barium oxide BaO3 in Aea2
functional: PBE0
εs: 9.6

Sm2(CN2)3 in C2/m
functional: r²SCAN
lattice contribution to the thermal conductivity along a at 300 K (Boltzmann transport, r2SCAN functional): 5.60 W/m·K
lattice thermal conductivity along the b axis at 300 K (BTE, r2SCAN): 6.97 W/m·K
κL,c(300 K) from DFT (r2SCAN) + phonon BTE: 11.06 W/m·K
phonon mean free path at 50% cumulative lattice thermal conductivity at 300 K (BTE, r2SCAN): 37.9 nm
average LTC at 300 K excluding isotope scattering, from r2SCAN Boltzmann transport calculations: 8.09 W/m·K
r2SCAN BTE 4ph share of heat-carrying phonon scattering at T = 300 K: 13.2 %

scandium aluminum nitride ScAlN2 in Pmc21, temperature: 300, grain: 1
functional: Boltzmann equation in the hybrid HSE06
average κL at 300 K (HSE06, BTE): 53.34 W/m·K
phonon thermal conductivity κph in the direction where it is lowest, from the Boltzmann equation with HSE06 at 300 K: 40.27 W/m·K
ratio of largest to smallest principal lattice thermal conductivity at 300 K from the phonon Boltzmann equation at the HSE06 level: 1.53
mean relative phonon linewidth at 300 K (BTE, HSE06): 0.55 %
fractional contribution of the wave-like channel to κph at T = 300 K (BTE, HSE06 force constants): 0.32 %
average lattice thermal conductivity at 300 K for a grain size of 1 nm (BTE, HSE06): 2.07 W/m·K

neodymium cobalt sulfide Nd2CoS in Cmcm
functional: r2SCAN+DMFT at 600 K with a fixed double counting, paramagnetic, with an assumed rate for phonons
remark: with mostly assumed scattering
DMFT resistivity at 600 K: 66 μΩ·cm
Seebeck coefficient S at T = 600 K from dynamical mean-field theory: -17.2 uV/K

intermetallic Hf5Sn3 in P63/mcm
functional: r2SCAN+rVV10
D_calc: 12.01 g/cm³
decomposition energy ΔEd (compound minus competing phases): -25 meV/atom
energy of cohesion: 5.95 eV/atom
DOS at EF: 0.45 per eV per atom

intermetallic Pd5Hg2In in I4/mmm
functional: r²SCAN
average volume per atom: 16.7 Å³/atom

NbVB4 in P6/mmm
functional: r²SCAN
incompressibility: 295 GPa

Zr8C3O2 in C2/m
functional: r²SCAN
elastic shear modulus: 95 GPa
Young's modulus E: 239 GPa

Mn3FeS6 in R-3
functional: r2SCAN+rVV10
phonon mean free path at 50% cumulative lattice thermal conductivity at 300 K (BTE, r2SCAN): 19.4 nm
r2SCAN BTE 4ph share of heat-carrying phonon scattering at T = 300 K: 4.8 %

Na2InTiP3O12 in Cc
functional: r²SCAN
formation enthalpy: -2.52 eV/atom

strontium nickel phosphide SrNi2P4 in Fddd, (100)-oriented surface, no spin
functional: r²SCAN
work function Φ: 4.02 eV

Heusler GaMnCo2
functional: r²SCAN
D_calc: 8.81 g/cm³
decomposition energy ΔEd (compound minus competing phases): -9 meV/atom
energy of cohesion: 4.09 eV/atom
DOS at EF: 0.59 per eV per atom

lanthanum gallium telluride LaGaTe2 in P21/m
functional: HSEsol
calculated minimum direct energy gap: 1.50 eV
calculated band-gap energy (incl. SOC): 1.37 eV
D_calc: 6.75 g/cm³
decomposition energy ΔEd (compound minus competing phases): 9 meV/atom

calcium selenide CaSe2 in I4/mcm
functional: r²SCAN
formation enthalpy: -1.49 eV/atom

barium copper oxide Ba2CuO3 in Immm
functional: HSE06, on the structure from r2SCAN+rVV10
optical dielectric constant: 4.56

Ag3AuTe2 in I4132
functional: HSE06
calculated band gap: 0.52 eV
expt.: band gap 0.58 eV (cubic petzite, powder, 300 K, UV-Vis-NIR diffuse reflectance)

InSb2Te4 in R-3m
functional: r2SCAN+rVV10
D_calc: 6.49 g/cm³
decomposition energy ΔEd (compound minus competing phases): 37 meV/atom
energy of cohesion: 2.80 eV/atom
DOS at EF: 0.45 per eV per atom

intermetallic Pm5Ag3 in P4/mmm
functional: r²SCAN
elastic shear modulus: 26 GPa
Young's modulus E: 66 GPa

scandium magnesium carbide Sc3MgC4 in Immm, (110)-oriented surface
functional: r²SCAN
work function Φ: 3.29 eV

gadolinium telluride GdTe2 in Immm
functional: r²SCAN
D_calc: 7.22 g/cm³
decomposition energy ΔEd (compound minus competing phases): 24 meV/atom
energy of cohesion: 4.22 eV/atom
DOS at EF: 0.32 per eV per atom

LaPtI in P213
functional: r²SCAN
calculated band gap: 2.22 eV

ZnLiBO3 in Cc
functional: Boltzmann equation in r2SCAN
off-diagonal fraction κOD/κL at 300 K (BTE, r2SCAN): 6.72 %
highest-to-lowest directional ratio of lattice thermal conductivity κl at 300 K obtained by solving the BTE with r2SCAN force constants: 1.64
300 K lattice thermal conductivity (LTC) in the lowest-κ direction from r2SCAN Boltzmann transport calculations: 3.72 W/m·K
mean fractional phonon linewidth at T = 300 K from r²SCAN Boltzmann transport calculations: 4.11 %
orientation-averaged phonon thermal conductivity at 300 K from r²SCAN Boltzmann transport calculations: 4.88 W/m·K
direction-averaged κL (r2SCAN, 300 K, 20 nm grains): 2.05 W/m·K

tantalum vanadium oxide TaVO4 in I41md
functional: r2SCAN+U
D_calc: 7.38 g/cm³
decomposition energy ΔEd (compound minus competing phases): -46 meV/atom

platinum tin telluride PtSnTe in Pca21
functional: r²SCAN
D_calc: 10.45 g/cm³
decomposition energy ΔEd (compound minus competing phases): -93 meV/atom
energy of cohesion: 4.30 eV/atom